Simulation summary

Compound, Symmetry, Case, Theory, Remark, Result, expt.
CH7N7O4, Pc, -, PET-OMAD-S+D3(BJ) (machine-learned potential), -, volume 8.9 Å³ per atom, "volume 9.59 Å³/atom (293 K, diffraction)"
tetragonal Ir4Cd3Si, "I4/mmm, tetragonal", -, DFT-HSE06, -, bulk modulus 201 GPa, -
tetragonal Mg2Y3, "P4/mmm, tetragonal", 6 GPa, DFT-r2SCAN, -, volume 25.7 Å³ per atom, -
Ba2ZrTiO6, P4/mmm, -, DFT (LDA), -, calculated smallest direct gap 1.992 eV, -
tetragonal Mn2C, "I4/mcm, tetragonal", -, DFT-PBEsol, -, density of states within about 0.2 eV of the Fermi level 0.991 states/eV per atom; spin polarisation near the Fermi level -7.48 %; largest spin moment on one atom 0.286 μB, -
triclinic Rb2AuI3Br2, "P-1, triclinic", -, BEEF-vdW, doubtful: it includes the strain energy of another functional's geometry, formation energy -1.06 eV per atom, -
Zn4Sb2S, I4/mmm, -, AM05, -, density of states within about 0.2 eV of the Fermi level 0.388 states/eV per atom, -
Y4SeO2, R-3m, +1% biaxial strain in the (11-20) plane, DFT-r2SCAN, -, "density of states within about 0.2 eV of the Fermi level 0.434 states/eV per atom; energy relative to the unstrained cell 2.220 meV/atom; mean in-plane stress, positive in tension 1.777 GPa", -